Crystal  Space group  System  Method  Remark  Result  experiment
NbCu<sub>3</sub>  Pm-3m  -  DFT-PBEsol  -  ρ 8.776 g cm⁻³; average nearest-neighbor distance 2.667 Å; cell length a 3.772 Å; Cu-site bond length averaged over the 12 nearest neighbours 2.667 Å  -
AlB2-type MgB<sub>2</sub>  P6/mmm  ε_[0001] = -1.6%, uniaxial  DFT-PBEsol  -  theoretical energy gap 0.00 eV  unstrained MgB2 (P6/mmm): band gap = 0 eV (a metal, no gap)
AuPd<sub>2</sub>In  P-3m1  -  PET-OMAD-S (machine-learned potential)  -  isotropic shear modulus μ (Hill approximation) 35.46 GPa; Hill-averaged Young's modulus 98.23 GPa; C<sub>11</sub> 158.4 GPa; C<sub>12</sub> 116.8 GPa; C<sub>13</sub> 127.8 GPa; C<sub>33</sub> 267.1 GPa  -
defect chalcopyrite ZnGa2Se4  I-4  -  DFT-PBEsol  without LO-TO splitting  highest phonon wavenumber at q = 0 (without LO–TO splitting) 254 1/cm  highest zone-centre phonon = 259 cm⁻¹ (room-temperature Raman)